Calculated properties

[TASK] Al3InB2P6 (P1), neutral antisite boron on the phosphorus sublattice (B_{P}) (site 6 of 6), supercell size: 24 atoms: theoretical widest gap near the Fermi level = 0.451 eV, theoretical gap between filled and empty levels = 0.000 eV
[r²SCAN+D3(BJ)-ATM] chalcopyrite copper gallium telluride (I-42d), bismuth-on-copper substitution (Bi_{Cu}), substitution level 1/8: theoretical widest gap near the Fermi level = 0.568 eV, theoretical gap between filled and empty levels = 0.000 eV [expt.: undoped CuGaTe2 (chalcopyrite, I-42d): band gap 1.23 eV]
[HSE] zinc-blende ZnO, hydrogen-on-oxygen substitution (H_{O}), substitution level 1/16: theoretical widest gap near the Fermi level = 2.786 eV, theoretical gap between filled and empty levels = 0.000 eV [expt.: undoped ZnO (zinc blende, F-43m): band gap 3.27 eV]
[HSE] strontium stannate (Imma), titanium-on-tin substitution (Ti_{Sn}), substitution level 1/8: theoretical widest gap near the Fermi level = 4.047 eV, theoretical gap between filled and empty levels = 4.047 eV [expt.: undoped SrSnO3 (Pnma): band gap 4.1 eV]
[HSE] orthorhombic tungsten(VI) oxide (Pbcn), magnesium-on-tungsten substitution (Mg_{W}), substitution level 1/8 (remark: doubtful: the cell isn't fully relaxed): theoretical widest gap near the Fermi level = 1.491 eV, theoretical gap between filled and empty levels = 1.491 eV, net spin moment of the cell = 4 μB, largest spin moment on one atom = 1.618 μB [expt.: undoped WO3 (phase not stated): band gap 2.8 eV (indirect, approximate)]
[SCAN] SrPbHf2O6 (Imm2), neutral O vacancy (site 1 of 3), 30-atom cell: theoretical widest gap near the Fermi level = 1.793 eV, theoretical gap between filled and empty levels = 0.973 eV
[HSE] monoclinic gallium sesquisulfide (Cc), aluminum-on-gallium substitution (Al_{Ga}) (site 1 of 2), substitution level 1/16: theoretical widest gap near the Fermi level = 2.990 eV, theoretical gap between filled and empty levels = 2.990 eV [expt.: undoped Ga2S3 (Cc): band gap 3.2 eV]
[B1WC] Si3C (R3): theoretical widest gap near the Fermi level = 1.395 eV, theoretical gap between filled and empty levels = 1.395 eV
[HLE17] Sn3Ge3Se2Te4 (P1), neutral Se interstitial, 24-atom cell: theoretical widest gap near the Fermi level = 0.682 eV, theoretical gap between filled and empty levels = 0.682 eV
[HSE] K2ScTlBr6 (R3), neutral Ne interstitial, 30-atom cell (remark: doubtful: the cells may differ in a second way, such as a distortion that only some of them made, so their differences needn't come from the stated change): theoretical widest gap near the Fermi level = 4.003 eV, theoretical gap between filled and empty levels = 4.003 eV
[DD-r²SCANH] AgAlO2 (Pna21), Fe substituting for Al, 1 in 8: theoretical widest gap near the Fermi level = 3.437 eV, theoretical gap between filled and empty levels = 3.437 eV, net spin moment of the cell = 5 μB, largest spin moment on one atom = 4.066 μB [expt.: undoped AgAlO2 (Pna21): band gap 2.8 eV (powder)]
[HSE] PdLi2TeO6 (R3), antimony-on-tellurium substitution (Sb_{Te}), substitution level 1/4: theoretical widest gap near the Fermi level = 2.983 eV, theoretical gap between filled and empty levels = 0.232 eV, net spin moment of the cell = 1 μB, largest spin moment on one atom = 0.161 μB
[rVV10] GST124 (R3m), hafnium-on-antimony substitution (Hf_{Sb}) (site 2 of 2), substitution level 1/8: theoretical widest gap near the Fermi level = 0.230 eV, theoretical gap between filled and empty levels = 0.000 eV
[HISS] Sn2Ge7Si7 (Pm), Pb substituting for Sn (next to 3 Ge and 1 Si), 1 in 4: theoretical widest gap near the Fermi level = 0.516 eV, theoretical gap between filled and empty levels = 0.516 eV
[HSE] TiTl2FCl4 (P4/mmm), bromine-on-chlorine substitution (Br_{Cl}), substitution level 1/16: theoretical widest gap near the Fermi level = 2.311 eV, theoretical gap between filled and empty levels = 2.311 eV, net spin moment of the cell = 4 μB, largest spin moment on one atom = 0.758 μB
[HISS] NaMg2InSe4 (I-42m), Pb substituting for In, 1 in 5: theoretical widest gap near the Fermi level = 1.296 eV, theoretical gap between filled and empty levels = 0.908 eV, net spin moment of the cell = 1 μB, largest spin moment on one atom = 0.155 μB
[r²SCAN] SnCdAg2S2Se2 (Fmm2), zinc-on-silver substitution (Zn_{Ag}), doped with 25% zinc: theoretical widest gap near the Fermi level = 0.736 eV, theoretical gap between filled and empty levels = 0.000 eV
[HSE] CuSrSeF (P4/nmm), sodium-on-strontium substitution (Na_{Sr}), doped with 25% sodium: theoretical widest gap near the Fermi level = 2.254 eV, theoretical gap between filled and empty levels = 0.000 eV [expt.: CuSrSeF (P4/nmm): optical gap 2.8 eV (at an unstated temperature, by optical transmission, on a film)]
[r²SCAN+rVV10] Sn4HfSe10 (P-3m1), arsenic-on-selenium substitution (As_{Se}) (site 3 of 5), substitution level 1/30 (remark: doubtful): theoretical widest gap near the Fermi level = 0.529 eV
[DD-r²SCANH] PdRb2SSe (Cmc21), neutral antisite selenium on the sulfur sublattice (Se_{S}), supercell size: 30 atoms: theoretical widest gap near the Fermi level = 2.531 eV, theoretical gap between filled and empty levels = 2.531 eV
[vdW-DF2] zinc cobaltite (I41/amd): theoretical widest gap near the Fermi level = 0.968 eV, theoretical gap between filled and empty levels = 0.968 eV [expt.: ZnCo2O4 (Fd-3m): band gap 1.3 eV (film, x-ray photoemission and absorption with optical spectroscopy)]
[HSE] thallium metaphosphate (P21/c): theoretical widest gap near the Fermi level = 5.035 eV, theoretical gap between filled and empty levels = 5.035 eV
[r²SCAN+rVV10] IrRb4O4 (C2/m), neutral iridium-site vacancy (V_{Ir}), supercell size: 36 atoms: theoretical widest gap near the Fermi level = 0.303 eV, theoretical gap between filled and empty levels = 0.000 eV
[AM05] Al4Ga3As7 (R3), neutral arsenic-site vacancy (V_{As}) (site 2 of 3), supercell size: 28 atoms: theoretical widest gap near the Fermi level = 0.867 eV, theoretical gap between filled and empty levels = 0.000 eV
[r²SCAN+rVV10] Cr5Ba5O14 (P-3m1), tungsten-on-chromium substitution (W_{Cr}) (site 3 of 3), substitution level 1/5 (remark: not the ground state): theoretical widest gap near the Fermi level = 1.173 eV, theoretical gap between filled and empty levels = 1.173 eV
[HSE] α-PbO2 (Pbcn), Ga substituting for Pb, 1 in 8: theoretical widest gap near the Fermi level = 0.554 eV, theoretical gap between filled and empty levels = 0.554 eV, net spin moment of the cell = 1 μB, largest spin moment on one atom = 0.501 μB [expt.: undoped PbO2 (β, P42/mnm): optical gap 1.7 eV]
[HSE] Sn3Br2I4 (P-3m1), indium-on-tin substitution (In_{Sn}) (next to 3 Br and 3 I), substitution level 1/12: theoretical widest gap near the Fermi level = 0.967 eV, theoretical gap between filled and empty levels = 0.467 eV
[HLE16] Tl2Se2O5 (P1): theoretical widest gap near the Fermi level = 3.936 eV, theoretical gap between filled and empty levels = 3.936 eV
[r²SCAN+rVV10] ZnCd3S4 (R3m), neutral interstitial zinc (Zn_{i}), supercell size: 32 atoms: theoretical widest gap near the Fermi level = 0.755 eV, theoretical gap between filled and empty levels = 0.219 eV
[B3LYP] MgCa3O4 (P4/mmm): theoretical widest gap near the Fermi level = 5.852 eV, theoretical gap between filled and empty levels = 5.852 eV
[r²SCAN] Cu2K4PSb (Amm2): theoretical widest gap near the Fermi level = 1.334 eV, theoretical gap between filled and empty levels = 1.334 eV
[M06-SX] CdPb2SeTe2 (P3m1), neutral oxygen interstitial (O_{i}), supercell size: 24 atoms: theoretical widest gap near the Fermi level = 1.086 eV, theoretical gap between filled and empty levels = 1.086 eV